DFT results

According to PET-OMAD-S (machine-learned potential), kesterite Cu2ZnSnSe4 (space group I-4) has a volume of 22.6 Å³/atom. Measurements on Cu2ZnSnSe4 (I-42m) find a volume of 22.93 Å³/atom (diffraction). At the optB86b-vdW level, NiV (space group P4/mmm, #123) shows a volume of 11.6 Å³/atom. According to BEEF-vdW, dicobalt silicide (space group P-62m, #189) has a volume of 11.3 Å³/atom. In the lab, Co2Si (Pnma) shows a volume of 10.89 Å³/atom (diffraction). According to MS0, Ni2TiZrGe4 (space group P4mm, #99) (at 15 gigapascals) (remark: doubtful: the cell isn't fully relaxed) has a volume of 13.7 Å³/atom. At the HSE level, Mg2CdOTe2 (space group C222, #21) shows a volume of 22.7 Å³/atom. According to SevenNet-0 (machine-learned potential), lanthanum fluoride selenide (space group P63mc, #186) has a volume of 25.2 Å³/atom. At the DFT-LDA level, AgRuBa2C (space group P4/mmm, #123) shows a volume of 24.8 Å³/atom. At the revTPSS level, Ge4SSe2Te (space group P4/mmm, #123) shows a volume of 22.6 Å³/atom. According to r²SCAN+D3(BJ)-ATM, MoK2OF5 (space group I4mm, #107) has a volume of 15.9 Å³/atom. According to TM, IrSr2 (space group Fm-3m, #225) has a volume of 31.0 Å³/atom. At the PET-OMat-S (machine-learned potential) level, Mn2C (space group I4/mcm) shows a volume of 8.6 Å³/atom. At the GGA-PBEsol level, Fe4LaCa3C4 (space group I4mm, #107) shows a volume of 15.9 Å³/atom. According to GGA-PBEsol, Li4PbSb2 (space group R-3m) has a volume of 22.0 Å³/atom. At the GFN1-xTB (tight binding) level, Ga4PAs2Sb (space group P-42m, #111) shows a volume of 24.8 Å³/atom. According to r²SCAN+SOC, RhMo2 (space group I4/mmm, #139) has a volume of 15.0 Å³/atom. At the GGA-PBEsol level, CdLa2Si (space group Fm-3m, #225) shows a volume of 26.2 Å³/atom.